Computed values

We ran GLLB-SC on silver gallium telluride (I-42d) (+2.4% shear deformation between [100] and [001]) and found that its calculated band gap is 0.78 eV. In experiments on unstrained AgGaTe2 (I-42d), the band gap is 1.32 eV.

We ran optPBE-vdW on CrZrAs2 (P-3m1) and found that its volume is 18.9 Å³ per atom.